With r²SCAN, we obtain for tetragonal B4 Co4 Th1 Y1 (space group P4/mmm) a bulk modulus K of 166 GPa.

Calculations on monoclinic sodium hexatitanate (space group C2/m) with r²SCAN+rVV10 yield a bulk modulus K of 132 GPa.

With r²SCAN, we obtain for CaFe2O4 (space group Cmcm) a bulk modulus K of 177 GPa. Measurements on CaFe2O4 (Pnma) find a bulk modulus of 181 GPa (synchrotron powder diffraction in a diamond anvil cell).

Calculations on pyrochlore bismuth pyrostannate with r²SCAN yield a bulk modulus K of 176 GPa.

Calculations on CuGa2Te4 (space group I-42m) with r²SCAN+rVV10 yield a bulk modulus K of 39 GPa.

With r²SCAN+rVV10, we obtain for tetragonal calcium tungsten oxide (space group I4_1/a) a bulk modulus K of 90 GPa. In experiments on it, the bulk modulus is 74 GPa (scheelite, powder, ADXRD in diamond-anvil cell).

With r²SCAN, we obtain for B-type dysprosia a bulk modulus K of 161 GPa. In the lab, Dy2O3 (Mn2O3 type, Ia-3) shows a bulk modulus of 149.51 GPa (polycrystal, 298 K, isothermal, resonance).

With r²SCAN, we obtain for orthorhombic N2 Sc2 Ti1 (space group Immm) a bulk modulus K of 166 GPa.

Calculations on orthorhombic As1 Li1 Sr1 (space group Pnma) with r²SCAN yield a bulk modulus K of 42 GPa.

Calculations on hexagonal Bi3 In3 Y10 (space group P-62m) with PBEsol yield a bulk modulus K of 63 GPa.

Calculations on hexagonal Li1 Pt1 (space group P-6m2) with r²SCAN+rVV10 yield a bulk modulus K of 130 GPa.

Calculations on orthorhombic Lu3 S4 (space group Cmmm) with r²SCAN yield a bulk modulus K of 75 GPa.

Calculations on LaCu4Al (space group Cmmm) with r²SCAN yield a bulk modulus K of 103 GPa.

With r²SCAN+rVV10, we obtain for rhombohedral Al4 Cd1 S1 Sb4 (space group R3m) a bulk modulus K of 57 GPa.

With r²SCAN, we obtain for monoclinic Ba2 O8 Ru3 (space group C2/m) a bulk modulus K of 118 GPa.

Calculations on hexagonal B8 Ti1 V3 (space group P6/mmm) with r²SCAN yield a bulk modulus K of 287 GPa.